Calculated properties

TM run on Mo6Ta2Ti in P-31m finished: average volume per atom = 16.1 A^3/atom
r2SCAN meta-GGA run on thallous chloride (TlCl) in Fm-3m finished: average volume per atom = 33.2 A^3/atom [experimental value: TlCl (Pm-3m): volume 29.68 Å³/atom (diffraction)]
PET-MAD-S 1.6 (machine-learned potential) run on Ag4Ba3In2 in C2/m finished: average volume per atom = 30.4 A^3/atom
r2SCAN meta-GGA run on AsCu3Se4 in Pmn2_1 finished: average volume per atom = 21.3 A^3/atom
r2SCAN+rVV10 run on GaRu4Sc5 in P4/mmm finished: average volume per atom = 16.6 A^3/atom
DFT (PBEsol) run on KRhTe2 in R3m finished: average volume per atom = 27.5 A^3/atom
DFT (PBEsol) run on AlCo3Ga2Mn3Ta3 in Imm2 finished: average volume per atom = 12.7 A^3/atom
r2SCAN meta-GGA run on ordered AgAl0.5In0.5Se2 in C2 finished: average volume per atom = 26.3 A^3/atom
DFT (PBEsol) run on AsFe2Ni in I-4 finished: average volume per atom = 11.7 A^3/atom
DFT (PBEsol) run on GeIn2N4Zn in I-42m finished: average volume per atom = 13.3 A^3/atom
rSCAN run on BaCrNbO6Sr in F-43m (remark: not the ground state) finished: average volume per atom = 12.6 A^3/atom
DFT (PBEsol) run on Ag3K4LiSe4 in I-42m finished: average volume per atom = 24.9 A^3/atom
DFT-LDA run on inverse perovskite Ba3PbO in Pm-3m finished: average volume per atom = 31.0 A^3/atom [experimental value: volume 32.54 Å³/atom (diffraction)]
HSE12s run on MoO12RuSr4Ti2 in I4/mmm finished: average volume per atom = 11.9 A^3/atom
DFT (PBEsol) run on Zr3Se4 in C2/m finished: average volume per atom = 21.9 A^3/atom
r2SCAN meta-GGA run on Ge3PdPt5 in Amm2 finished: average volume per atom = 15.4 A^3/atom
DFT (PBEsol) run on AuNb2 in P4/nmm finished: average volume per atom = 17.4 A^3/atom
r2SCAN meta-GGA run on lutetium tantalate (LuTaO4) in C2/m finished: average volume per atom = 14.7 A^3/atom [experimental value: LuTaO4 (P2/c): volume 11.92 Å³/atom (diffraction)]
DFT (PBEsol) run on AgAu2Ge in Cmcm finished: average volume per atom = 17.1 A^3/atom
r2SCAN meta-GGA run on Y4Ag4SeS3Te4 in Cm finished: average volume per atom = 26.2 A^3/atom
HSE06 hybrid DFT run on K2Po in Fm-3m finished: average volume per atom = 49.1 A^3/atom
DFT (PBEsol) run on V2WSi5Ge in C2 finished: average volume per atom = 13.1 A^3/atom
HSE06 hybrid DFT run on AlMg2NaSSe3 in Cm finished: average volume per atom = 25.4 A^3/atom
r2SCAN meta-GGA run on Pb3SSe2 in P-3m1 finished: average volume per atom = 28.5 A^3/atom
PET-MAD-S 1.6 (machine-learned potential) run on GeLi2RaTe4 in I-42m finished: average volume per atom = 34.0 A^3/atom
MACE-MPA-0 (machine-learned potential) run on Bi2CoHf3ScZr2 in Ama2 finished: average volume per atom = 21.8 A^3/atom
PET-OMat-S (machine-learned potential) run on ordered GaP0.5As0.5 in P-1 finished: average volume per atom = 18.5 A^3/atom
HISS run on CNS2Sc4 in P2/m finished: average volume per atom = 14.6 A^3/atom
PET-OMat-S (machine-learned potential) run on Al2Cs2O7Sb2 in P-3m1 finished: average volume per atom = 20.6 A^3/atom
DFT (PBEsol) run on MgAg2Zn in P4/mmm finished: average volume per atom = 16.3 A^3/atom [experimental value: MgAg2Zn (Fm-3m): volume 16.78 Å³/atom (diffraction)]
r2SCAN meta-GGA run on Cd6OS5 in R3 finished: average volume per atom = 23.7 A^3/atom
EAM (force field) run on AgTiZr in Cm finished: average volume per atom = 19.6 A^3/atom